With r²SCAN, we obtain for N1 Na1 O1 Th1 (R-3m) a mh (∥ ab) of 0.80 mₑ.

With r²SCAN, we obtain for Ti5MoRh4 (P4/mmm) a worst-axis ρ0λ of 39.7 ×10⁻¹⁶ Ω m².

With HSE06, we obtain for Ba3 Se9 Ta2 (P2_1/c) a computed band gap Eg of 1.92 eV. When it is measured, the band gap is 1.6 eV (monoclinic Ba3TM2Se9 type, powder, 298 K, UV-vis diffuse reflectance).

Calculations on Cs1 Mg1 Sc1 Te3 (Cmcm) with r2SCAN+rVV10 yield an energy above the convex hull of 18 meV atom⁻¹, a cohesive energy of 3.73 eV/atom, a theoretical density of 4.63 g cm⁻³ and a formation energy per atom including spin-orbit coupling of -1.333 eV/atom.